{"compound": "Zr2NbN3", "space_group": "P-3m1", "method": "DFT (PBE)", "volume [A^3/atom]": 11.7}
{"compound": "MnP-type PdGe", "space_group": "Pnma", "expt.": "volume 15.75 Å³/atom (diffraction)", "method": "RPBE", "volume [A^3/atom]": 17.0}
{"compound": "thortveitite-type zinc pyrovanadate", "expt.": "volume 12.71 Å³/atom (diffraction)", "method": "DFT-LDA", "volume [A^3/atom]": 11.6}
{"compound": "Co4GeSi3", "space_group": "Pmc21", "method": "SevenNet-0 (machine-learned potential)", "volume [A^3/atom]": 12.1}
{"compound": "Al2SiO5", "space_group": "C2/c", "expt.": "Al2SiO5 (P-1): volume 9.13 Å³/atom (diffraction)", "method": "PET-OMat-S+D3(BJ) (machine-learned potential)", "volume [A^3/atom]": 8.5}
{"compound": "MoWO5", "space_group": "I4mm", "method": "DFT (PBEsol)", "volume [A^3/atom]": 17.6}
{"compound": "CuSbF2Br2", "space_group": "Pmn2_1", "method": "PBE+D3(BJ)", "volume [A^3/atom]": 20.0}
{"compound": "Mg5Pb", "space_group": "R32", "method": "DFT-LDA", "volume [A^3/atom]": 22.5}
{"compound": "hexagonal close-packed zinc", "system": "at 6 GPa", "expt.": "Zn (P63/mmc) at ambient pressure: volume 15.21 Å³/atom (diffraction)", "method": "PBE+D3(BJ)", "volume [A^3/atom]": 13.3}
{"compound": "ordered Ga0.5Al0.5P", "space_group": "P-4m2", "method": "DFT (PBE)", "volume [A^3/atom]": 20.9}
{"compound": "CsGeI2Br", "space_group": "Pmmm", "method": "DFT (PBE)", "volume [A^3/atom]": 40.6}
{"compound": "KCuInS3", "space_group": "Imm2", "method": "DFT (PBE)", "volume [A^3/atom]": 22.2}